## FeCoNiPb [F-43m]
DFT-PBE results
volume: 14.3 Å³ per atom

## Si6C5Ge [P3m1]
rev-vdW-DF2 results
volume: 12.5 Å³ per atom

## InVC2 [P3m1], -1% uniaxial deformation along [0001]
DFT-PBE results
volume: 14.0 Å³ per atom

## Ca2SrP2O8 [R-3m], +3.6% uniaxial strain along [0001]
DFT (r2SCAN) results
volume: 12.0 Å³ per atom

## PtPd2NiSi4 [Pm]
PET-MAD-S 1.6 (machine-learned potential) results
volume: 14.2 Å³ per atom

## TaVW2 [Pmmm]
PET-MAD-S 1.6 (machine-learned potential) results
volume: 15.8 Å³ per atom

## Mg2HgS2Se [Cm]
DFT-PBE results
volume: 25.5 Å³ per atom

## RuIrGeSi [P21]
DFT (r2SCAN) results
volume: 14.3 Å³ per atom

## Ta2O5 [Cmmm], relaxed from Cmmm
RPBE results
volume: 14.4 Å³ per atom
experiment: Ta2O5 (Pmmm): volume 12.73 Å³/atom (diffraction)

## HfTi3Si2Ge2 [Pm]
MACE-MPA-0 (machine-learned potential) results
volume: 16.0 Å³ per atom

## LaGaAs [I-4m2], biaxial ε∥ = -1%, (100) plane
DFT-PBEsol results
volume: 22.8 Å³ per atom

## Ta4NbVN6 [P-6], pressurized to 5 GPa
DFT (r2SCAN) results
volume: 10.9 Å³ per atom